[DFT (r2SCAN)] AlGaCO [R3m], SL with (m, n) = (2, 2) (remark: doubtful): density of states N(E) averaged over approximately EF ± 0.4 eV = 0.081 states/eV per atom
[PBE+D3(BJ)] NbS2, ultrathin sheet: lattice parameter a = 3.335 Å, average nearest-neighbour interatomic distance = 2.471 Å, distance between the outermost atomic planes = 3.099 Å
[PET-OMAD-S (machine-learned potential)] ZrC [P63/mmc]: volume per atom = 12.7 A^3/atom [experiment: ZrC (Fm-3m): volume = 12.98 Å³/atom (298 K, diffraction)]
[PBE+D3(BJ)] InTe, ultrathin sheet, bilayer, 0° twist, Te atop In: lattice parameter a = 4.299 Å, average nearest-neighbour interatomic distance = 2.815 Å, distance between the outermost atomic planes = 14.29 Å, center-to-center interlayer distance = 8.704 Å
[DFT-LDA] Ta6SnSb [Pm-3], SL with (m, n) = (1, 1): computed band gap = 0.00 eV
[SevenNet-l3i5 (machine-learned potential)] MgZnSi2O6 [Cm], 1 + 1 superlattice: Debye temperature from elastic constants = 536.5 K
[revPBE] ordered Ga0.5Al0.5P [P-4m2] (remark: doubtful): electron band mass = 0.19 m_0
[DFT (PBE)] Al2Ga2PAs2Sb [Cm], SL with (m, n) = (2, 2): B0 = 61 GPa